Computed values

Within PBEsol, TlWO3 (Pm-3m, No. 221) is found to have a cell volume per atom of 12.5 Å^3/atom.
PtZnGe (P4_2/mmc, No. 131) was studied in PBEsol, where its cell volume per atom equals 17.1 Å^3/atom.
Within PBEsol, BaCu2P2 (I4/mmm, No. 139) is found to have a cell volume per atom of 18.4 Å^3/atom.
Within r²SCAN, La4BiO4(SO4)(OH)S2 (Pc, No. 7) is found to have a cell volume per atom of 16.2 Å^3/atom.
Within r2SCAN+rVV10, BaCaSn (P4/nmm, No. 129) is found to have a cell volume per atom of 38.3 Å^3/atom.
Na2Al2O(BO3)2 (P-31c, No. 163) was studied in r²SCAN, where its cell volume per atom equals 11.8 Å^3/atom. As measured, it has a volume of 11.78 Å³/atom (diffraction).
RbScO2 (R-3m) was studied in HSE06, where its cell volume per atom equals 14.6 Å^3/atom. In the lab, RbScO2 (P63/mmc) shows a volume of 14.63 Å³/atom (diffraction).
Within r2SCAN+rVV10, BaZnAlI7 (P1, No. 1) is found to have a cell volume per atom of 42.9 Å^3/atom.
Within LDA, LaPd2Si2 (I4/mmm, No. 139) is found to have a cell volume per atom of 17.4 Å^3/atom.
LaYCF (R3m, No. 160) was studied in r²SCAN, where its cell volume per atom equals 17.8 Å^3/atom.
Within r²SCAN, K3Na3(NO2)Br5 (P1, No. 1) is found to have a cell volume per atom of 26.4 Å^3/atom.
Within r²SCAN, KNaO (P-62m, No. 189) is found to have a cell volume per atom of 15.9 Å^3/atom.
SnNCl (Pmmn, No. 59) was studied in rev-vdW-DF2, where its cell volume per atom equals 19.7 Å^3/atom.
Within r2SCAN+rVV10, KZn2As2 (P-3m1, No. 164) is found to have a cell volume per atom of 23.0 Å^3/atom.
Within r2SCAN+rVV10, Ac4Pb3 (I-43d) is found to have a cell volume per atom of 38.5 Å^3/atom.
Within r2SCAN+rVV10, BaCaNCl (P2_1/m, No. 11) (ISPIN = 1) is found to have a cell volume per atom of 22.9 Å^3/atom.
SrPtSi3 (I4mm, No. 107) was studied in r²SCAN, where its cell volume per atom equals 18.5 Å^3/atom.
NaZn2As2 (I4/mmm, No. 139) was studied in rev-vdW-DF2, where its cell volume per atom equals 20.8 Å^3/atom.
Within r2SCAN+rVV10, PbEuCl4 (P4/mmm, No. 123) is found to have a cell volume per atom of 27.7 Å^3/atom.
WO2I2 (C2/c, No. 15) was studied in r²SCAN, where its cell volume per atom equals 25.4 Å^3/atom.
NaCu3Pb5 (P6/mmm, No. 191) was studied in r²SCAN, where its cell volume per atom equals 25.0 Å^3/atom.
Within r²SCAN, Y2CSe (R-3m, No. 166) is found to have a cell volume per atom of 20.2 Å^3/atom.
tetragonal PbSnF4 was studied in r²SCAN, where its cell volume per atom equals 16.3 Å^3/atom.
beta-Li2ZrCl6 was studied in r2SCAN+rVV10, where its cell volume per atom equals 22.5 Å^3/atom.
Within r²SCAN, MgZrS2 (P63/mmc) is found to have a cell volume per atom of 17.7 Å^3/atom.
TlSb(AsO4)2 (P-3, No. 147) was studied in r²SCAN, where its cell volume per atom equals 15.7 Å^3/atom.
Within r2SCAN+rVV10, SrPtBi (Pnma, No. 62) is found to have a cell volume per atom of 25.6 Å^3/atom.
LaCuZnSb2 (P3m1, No. 156) was studied in r²SCAN, where its cell volume per atom equals 25.5 Å^3/atom.
NpS2 (Fm-3m) was studied in r²SCAN, where its cell volume per atom equals 22.8 Å^3/atom.
LiNiMn2O6 (R3, No. 146) was studied in r2SCAN+U, where its cell volume per atom equals 9.1 Å^3/atom.
YBiN2 (R-3m) was studied in r2SCAN+rVV10, where its cell volume per atom equals 15.6 Å^3/atom.
Within r²SCAN, BeMoO4 (I-4, No. 82) is found to have a cell volume per atom of 19.2 Å^3/atom.